DFT results

| compound | space group | system | functional | remark | highest-frequency Γ mode without LO–TO splitting [cm-1] | lab value |
|---|---|---|---|---|---|---|
| TaMnPd₆ | P4/mmm | - | rVV10 | without LO-TO splitting | 208 | - |
| Cd₃SnHgSe₅ | R3m | - | PET-OMat-S (machine-learned potential) | without LO-TO splitting | 157 | - |
| Sc₄RhNi₂Zn | R3̄m | - | SevenNet-0 (machine-learned potential) | without LO-TO splitting | 194 | - |
| Cr₄Co₂CAs | P3̄m1 | - | PBEsol | without LO-TO splitting | 739 | - |
| Cr₃Sn | Pm3̄n | - | BEEF-vdW | without LO-TO splitting | 289 | - |
| ordered Mg₀.₂₅Zn₀.₇₅Po | P4̄3m | - | PBEsol | without LO-TO splitting | 242 | - |
| MnAl4 | I4/m | - | PBEsol | without LO-TO splitting | 396 | - |
| carbon dioxide | P4₂/mnm | at 1 GPa | HSE06+D3 | without LO-TO splitting | 2434 | CO2 (alpha-CO2 (cubic), Pa-3): highest zone-centre phonon 2344 cm⁻¹ (film, 65 K, infrared transmission spectroscopy) |
| Li₂Ba₂AsBi | P6̄m2 | - | PBEsol | without LO-TO splitting | 368 | - |
| Ce₃ZnN | P4/mmm | - | SevenNet-0 (machine-learned potential) | doubtful: it relaxed to a cell whose proportions differ from the given one's by over 8%; without LO-TO splitting | 432 | - |
| perfluoromethane | C2/c | at 8 GPa | HSE06+D3 | without LO-TO splitting | 1371 | - |
| CoPt₃Ni₂Ta₃ | Imm2 | - | MACE-MPA-0 (machine-learned potential) | without LO-TO splitting | 181 | - |
| Fe2CoGe | F-43m | - | SevenNet-0 (machine-learned potential) | without LO-TO splitting | 183 | - |
| RhCo₂Pt₂ | C2/m | - | MACE-MPA-0 (machine-learned potential) | without LO-TO splitting | 201 | - |
| UReB₃ | P6₃/mmc | +2.4% strain along the [112̄0] axis, no transverse cell relaxation | r²SCAN | without LO-TO splitting | 923 | - |
| Mg2CdS2Te | P3m1 | - | SevenNet-0 (machine-learned potential) | without LO-TO splitting | 278 | - |
| UIrGa₅ | P4/mmm | [100] axis strained uniaxially by +1% | r²SCAN | without LO-TO splitting | 246 | - |
| MnCo₂Pt₉ | P4/mmm | - | r²SCAN | without LO-TO splitting | 209 | - |
| Au₆Si | P4/mmm | - | PBEsol | without LO-TO splitting | 291 | - |
| ScCu₃O₆ | Cmmm | - | SevenNet-0 (machine-learned potential) | without LO-TO splitting | 624 | - |
| Fe₈Co₄GaGe₃ | P4̄3m | - | SevenNet-l3i5 (machine-learned potential) | without LO-TO splitting | 255 | - |
| CaFeIrGe₂ | I4̄m2 | - | SevenNet-l3i5 (machine-learned potential) | without LO-TO splitting | 240 | - |
| LaPtAsO | P4/nmm | - | MACE-MPA-0 (machine-learned potential) | without LO-TO splitting | 384 | - |
| Ga5Sn3 | P4/mmm | - | HSE06 | doubtful: it relaxed to a cell whose proportions differ from the given one's by over 8%; without LO-TO splitting | 137 | - |
| CdInSbS | R3m | - | MACE-MPA-0 (machine-learned potential) | without LO-TO splitting | 255 | - |
| C₁₀H₈Br₂Fe | P2₁ | - | HSE06+D3(BJ) | without LO-TO splitting | 3283 | highest zone-centre phonon 3110 cm⁻¹ (powder, 295 K, FTIR in KBr pellet) |
| Ba2Pd3SiZn4 | C222 | - | PET-OMat-S (machine-learned potential) | without LO-TO splitting | 234 | - |
| C₄H₁₂Br₄FeP | F4̄3m | under biaxial strain of +2% in the (001) plane, other dimensions fixed | rVV10 | without LO-TO splitting | 3044 | - |
| Pt₂Co₃ | P3̄m1 | - | EAM (force field) | without LO-TO splitting | 268 | - |
| CdZn7 | Fm-3m | - | MACE-MPA-0 (machine-learned potential) | without LO-TO splitting | 161 | - |
| U₂OsC₂ | I4/mmm | biaxial ε∥ = +2.4%, (001) plane | r²SCAN | doubtful; without LO-TO splitting | 614 | - |
| In5SbAlN7 | R3m | - | PET-OMAD-S (machine-learned potential) | without LO-TO splitting | 542 | - |